Calculated properties

At the r2SCAN level, TiBr2 (Fm-3m) shows a bulk modulus of 48 GPa.

At the GW (G0W0 from PBE) level, Na1 S2 Sb1 (R3̄m, no. 166) shows a calculated smallest valence-to-conduction band gap at the same k-point of 1.798 eV. In the lab, Na1 S2 Sb1 (alloy, Fm-3m) shows a smallest direct gap of 2.0 eV (film, optical absorption).